- V3B4 [Immm]: PET-OMAD-S (machine-learned potential) cell volume per atom 8.3 A^3/atom; vs lab value: volume = 8.52 Å³/atom (diffraction)
- Al5GaNP3As2 [Pm]: r2SCAN cell volume per atom 19.2 A^3/atom
- Ir5Au [Cmmm]: r2SCAN cell volume per atom 14.8 A^3/atom
- Fe4CoPd2Ni [P4/mmm]: PBEsol cell volume per atom 12.0 A^3/atom
- Mo2C [Pbcn]: HSE06 cell volume per atom 12.2 A^3/atom
- TiCo [Pm-3m], uniaxially strained by -1.2% along [111]: MEAM (force field) cell volume per atom 12.4 A^3/atom
- TiAsTe4 [P2/m]: r2SCAN+D3(BJ) cell volume per atom 28.3 A^3/atom
- SnPt2O6 [C2/m]: HSE06+D3 cell volume per atom 12.3 A^3/atom
- K2GeBr6 [I4/m]: HSE06 cell volume per atom 32.5 A^3/atom
- In [Immm]: SevenNet-0 (machine-learned potential) (remark: doubtful: it relaxed to a cell whose proportions differ from the given one's by over 8%) cell volume per atom 27.7 A^3/atom; vs lab value: In (I4/mmm): volume = 26.14 Å³/atom (diffraction)
- InGa5BN7 [R3m]: PBEsol cell volume per atom 11.1 A^3/atom
- RbIrS2 [P6_3/mmc]: SCAN cell volume per atom 20.8 A^3/atom